SnGe2N4 (space group R3m, No. 160)
functional: PET-OMAD-S (machine-learned potential)
bulk modulus B0: 200 GPa

TiNi intermetallic (space group P-6m2, No. 187)
functional: DFT-PBE
theoretical density: 6.416 g/cm3
⟨dNN⟩: 2.597 Å
unit cell dimension a: 2.799 Å
c lattice constant: 4.065 Å
average nearest-neighbor distance at the 12-coordinate Ni site: 2.698 Å
measured: TiNi (phase not stated): density 6.4 g/cm³

copper zinc oxide (CuZn5O6) (space group P3m1, No. 156), +0.75% shear strain between [11-20] and [0001]
functional: DFT-PBEsol
remark: doubtful
electronic density of states near the Fermi level (within about 0.4 eV): 0.244 states/eV per atom
spin polarization around the Fermi energy: -23.46 %

GaBPAs (space group R3m, No. 160)
functional: MACE-MPA-0 (machine-learned potential)
E_f: -0.1 eV per atom

HfPdGe (space group P4/nmm)
functional: DFT-PBE
cell volume per atom: 19 Å³ per atom

BaSrHf2O6 (space group R3m)
functional: DFT (LDA)
mh* (harmonic average over directions): 1.179 m0

GaCsS2-mC16 (space group C2/c, No. 15), +0.5% uniaxial strain along [010]
functional: DFT-PBE
cell volume per atom: 33 Å³ per atom
measured: unstrained GaCsS2 (C2/c): volume 30.83 Å³/atom (diffraction)

zirconium molybdenum nitride (ZrMoN2) (space group P-3m1, No. 164)
functional: PET-OMAD-S (machine-learned potential)
cell volume per atom: 11 Å³ per atom

tantalum tungsten selenide (TaWSe4), ultrathin sheet
functional: DFT-PBEsol
E_f: -0.7 eV per atom

zirconium hafnium oxide (ZrHf3O8) (space group I-42d, No. 122)
functional: MS2
remark: doubtful: it includes the strain energy of another functional's geometry
E_f: -3.7 eV per atom

CuIn3 (space group I4/mmm), on the lattice of AgIn3
functional: DFT-PBEsol
⟨dNN⟩: 3.161 Å
average nearest-neighbor distance at the 12-coordinate Cu site: 3.161 Å

Ti2SiGe (space group Immm, No. 71)
functional: DFT-PBE
cell volume per atom: 15 Å³ per atom